Simulation summary

Within r2SCAN+rVV10, averaged at 300 K, wurtz-stannite AgCd2GaS4 is found to have a direction-averaged hole mass of 1.09 m₀.
A neutral Se vacancy in Tl3AsSe3 (R3m) was studied in r2SCAN meta-GGA, where its total magnetic moment change ΔM upon vacancy formation equals 0.00 Bohr magnetons.
cubic Y3Au3Sb4 (I-43d, cubic) was studied in r2SCAN meta-GGA, where its atomic volume equals 24.3 Å3/atom. As measured, it has a volume of 23.66 Å³/atom (diffraction).
orthorhombic Ti3CrCo2 (Cmmm, orthorhombic) was studied in r2SCAN+rVV10, where its ΔHf equals -0.22 eV atom⁻¹.
Sc3Bi2Te (P-3m1) was studied in r2SCAN meta-GGA, where its atomic volume equals 26.6 Å3/atom.
Within HSE06 hybrid DFT, Ba4ZrN4 (P-1) is found to have a calculated Eg^dir of 1.80 eV and a calculated fundamental gap including spin–orbit effects of 1.80 eV.
Within r2SCAN meta-GGA, W2C (Pbcn) is found to have a ρ of 16.89 g/cc, an energy above the lowest-energy combination of other phases of 110 meV atom⁻¹, a cohesive energy per atom of 7.86 eV atom⁻¹ and a DOS(EF) of 0.45 per eV per atom. In experiments on W2C (hexagonal close-packed, P63/mmc), the density is 17.2 g/cm³ (directly measured density). In experiments on W2C (hexagonal), the cohesive energy is 8.44 eV per atom (atomization energy from thermochemical data at 298 K).
Within r2SCAN meta-GGA, tetragonal TaCu3 (P4/mmm, tetragonal) is found to have a K0 of 179 GPa.
Within r2SCAN meta-GGA, ScSiO3 (P-31m) is found to have a ΔHf of -3.16 eV atom⁻¹.
ScPtCu2 (P4/mmm) was studied in r2SCAN meta-GGA, where its ΔHf equals -0.51 eV atom⁻¹.
Within r2SCAN+rVV10, hexagonal silicon diphosphate (P63/m, hexagonal) is found to have a hole polaron level depth (ε_pol − E_VBM) of 2.36 eV and a self-trapping energy of the hole polaron of 0.846 eV.
monoclinic MgSnF4 (C2, monoclinic) was studied in HSE06+D3, where its calculated electronic band gap equals 4.53 eV.